Simulation summary

## Ba3As2S8 [P-3m1]
PET-MAD-S 1.6+D3(BJ) (machine-learned potential) results
remark: without LO-TO splitting
highest Γ-point phonon frequency: 454 cm⁻¹

## Hf6Ga2Si [P4/mmm]
MACE-MPA-0 (machine-learned potential) results
remark: without LO-TO splitting
highest Γ-point phonon frequency: 495 cm⁻¹

## PNi2GaO6 [R3]
GGA-PBEsol results
remark: without LO-TO splitting
highest Γ-point phonon frequency: 733 cm⁻¹

## CsAuHgO2 [Cmme]
GGA-PBEsol results
remark: without LO-TO splitting
highest Γ-point phonon frequency: 518 cm⁻¹

## W5Sb4 [I4/m]
PET-OMAD-S (machine-learned potential) results
remark: without LO-TO splitting
highest Γ-point phonon frequency: 209 cm⁻¹

## Ba3Mg2Cu2Bi4 [P-3m1]
vdW-DF3-opt2 results
remark: without LO-TO splitting
highest Γ-point phonon frequency: 230 cm⁻¹

## MgBi2O6 [C2/m]
CHGNet 0.3.0+D3(BJ) (machine-learned potential) results
remark: without LO-TO splitting
highest Γ-point phonon frequency: 628 cm⁻¹

## AlInTa2O8 [Cm]
PET-OMat-S (machine-learned potential) results
remark: without LO-TO splitting
highest Γ-point phonon frequency: 923 cm⁻¹

## LuTaN2O [P21/c]
MACE-MPA-0 (machine-learned potential) results
remark: without LO-TO splitting
highest Γ-point phonon frequency: 890 cm⁻¹

## Ru5RhPt2 [P3m1]
PET-OMAD-S (machine-learned potential) results
remark: without LO-TO splitting
highest Γ-point phonon frequency: 269 cm⁻¹

## C5H4N2O2 [P21/m]
rVV10 results
remark: without LO-TO splitting
highest Γ-point phonon frequency: 3166 cm⁻¹

## Ti4InN2S [P-6m2]
HSE results
remark: without LO-TO splitting
highest Γ-point phonon frequency: 588 cm⁻¹

## rock-salt TlCl [Fm-3m], -1% biaxial strain in the (110) plane
GGA-PBEsol results
remark: without LO-TO splitting
highest Γ-point phonon frequency: 86 cm⁻¹
experiment: unstrained TlCl (Pm-3m): zone-centre TO phonon = 63.7 cm⁻¹ (single crystal, 298 K)

## Ru6CoRh [Pm-3]
SevenNet-l3i5 (machine-learned potential) results
remark: without LO-TO splitting
highest Γ-point phonon frequency: 223 cm⁻¹

## HfPtNi2Al4 [R3m]
SevenNet-0 (machine-learned potential) results
remark: without LO-TO splitting
highest Γ-point phonon frequency: 339 cm⁻¹

## cubic perovskite cesium lead chloride
MACE-MPA-0 (machine-learned potential) results
remark: without LO-TO splitting
highest Γ-point phonon frequency: 105 cm⁻¹

## Pd2AuMg [P42/mmc]
PET-OMat-S (machine-learned potential) results
remark: without LO-TO splitting
highest Γ-point phonon frequency: 307 cm⁻¹

## CaGe3Te4 [Pm]
MACE-MPA-0 (machine-learned potential) results
remark: without LO-TO splitting
highest Γ-point phonon frequency: 170 cm⁻¹

## Mn2Zr2CSn2 [I4/mmm]
SevenNet-l3i5 (machine-learned potential) results
remark: without LO-TO splitting
highest Γ-point phonon frequency: 468 cm⁻¹

## KSrAs [P4/nmm]
GGA-PBEsol results
remark: without LO-TO splitting
highest Γ-point phonon frequency: 159 cm⁻¹

## carbon tetrafluoride [C2/c], 2 GPa
rVV10 results
remark: without LO-TO splitting
highest Γ-point phonon frequency: 1219 cm⁻¹

## nickel trialuminide [Pmmm], biaxially strained by -0.8% in the (001) plane
PET-OMAD-S (machine-learned potential) results
remark: without LO-TO splitting
highest Γ-point phonon frequency: 378 cm⁻¹

## La3Au2 [P4/mbm]
GGA-PBEsol results
remark: without LO-TO splitting
highest Γ-point phonon frequency: 111 cm⁻¹

## double perovskite Ba2CdWO6 [Fm-3m], at 3 GPa
GGA-PBEsol results
remark: without LO-TO splitting
highest Γ-point phonon frequency: 860 cm⁻¹
experiment: Ba2CdWO6 (Fm-3m) at ambient pressure: highest zone-centre phonon = 845 cm⁻¹ (powder, Raman)